Calculated properties

HgTlPt$_2$Mg$_2$Si$_2$ (space group P3m1) (SL with (m, n) = (1, 1)) was studied in LAK (remark: doubtful: it includes the strain energy of another functional's geometry), where its formation energy equals -0.24 eV per atom.
Within PET-OMAD-S (machine-learned potential), MgSnSi$_2$N$_4$ (space group Cm) is found to have a highest zone-centre vibration of the computed cell of 966.5 cm⁻¹.
Within r²SCAN, Fe$_2$Ru$_2$NbTaSc$_2$ (space group P4mm) (SL with (m, n) = (1, 1)) (remark: doubtful: it includes the strain energy of another functional's geometry) is found to have a formation energy of -0.31 eV per atom.
Within PBE+D3(BJ), a sheet of Cd2AsI (remark: doubtful) is found to have an electron affinity of 3.85 eV.
Within RPBE, Zn$_2$HgCdSe$_2$Te$_2$ (space group Pm) (SL with (m, n) = (1, 1)) (remark: doubtful: it includes the strain energy of another functional's geometry) is found to have a formation energy of -0.39 eV per atom.
Within vdW-DF-C09, a sheet of WSeTe (two layers, turned 180°, Te over W) (remark: doubtful) is found to have an electron affinity of 4.75 eV.
Within revPBE, VGeO$_4$ (space group Cmmm) (SL with (m, n) = (1, 1)) is found to have a net magnetic moment of 0.16 μB per atom.
Measurements on AgGaTe2 (I-42d) find a volume of 29.51 Å³/atom (diffraction). silver gallium telluride (AgGaTe$_2$) (space group P3m1) was studied in PBEsol, where its volume equals 30.3 Å³ per atom.